## ordered HgS0.5Se0.5 (space group #115), +1% strain applied along the [001] axis
Stillinger-Weber (force field) results
min. optical phonon freq. at Γ (imag. as negative): 69.77 cm-1

## ordered Hf0.75Ti0.25S2, free-standing 2D crystal
MACE-MPA-0+D3(BJ) (machine-learned potential) results
min. optical phonon freq. at Γ (imag. as negative): 33.86 cm-1

## Hg6S7Zn (space group #119)
Stillinger-Weber (force field) results
min. optical phonon freq. at Γ (imag. as negative): 25.78 cm-1

## LiPt (space group Pm-3m)
MACE-MPA-0 (machine-learned potential) results
volume per atom: 13 Å³/atom
experimental value: LiPt (P-6m2): volume 13.62 Å³/atom (diffraction)

## CoNi2Ru (space group #160)
DFT-PBEsol results
volume per atom: 11 Å³/atom

## AlCu3O6Sc2 (space group #12)
SevenNet-0 (machine-learned potential) results
min. optical phonon freq. at Γ (imag. as negative): 33.28 cm-1

## ZnTiBr6 (space group R-3)
DFT (LDA) results
mh* (harmonic average over directions): 0.544 m_e

## Bi2GaInS6 (space group P-6m2), -1.5% uniaxial strain along [0001]
DFT-PBEsol results
volume per atom: 24 Å³/atom

## scheelite-type O4VY
hybrid DFT (HSE06) results
theoretical bandgap energy: 4.3 eV
experimental value: O4VY (zircon, I41/amd): band gap 3.8 eV (single crystal, optical absorption and reflectance)

## In2NP (space group #156)
DFT (LDA) results
volume per atom: 20 Å³/atom

## BiSbTe3 (space group #26)
PET-OMAD-S+D3(BJ) (machine-learned potential) results
polycrystalline shear modulus in the Voigt-Reuss-Hill approximation: 15.83 GPa
Young's modulus (Voigt–Reuss–Hill average): 41.67 GPa
Poisson's ratio (Voigt–Reuss–Hill average): 0.317
longitudinal sound velocity vl (polycrystalline): 2.734 km s⁻¹
polycrystalline transverse sound velocity: 1.417 km s⁻¹
θD^el: 151.8 K

## Pt6SnZn (space group #123)
DFT-PBEsol results
remark: doubtful: it includes the strain energy of another functional's geometry
formation enthalpy: -0.4 eV per atom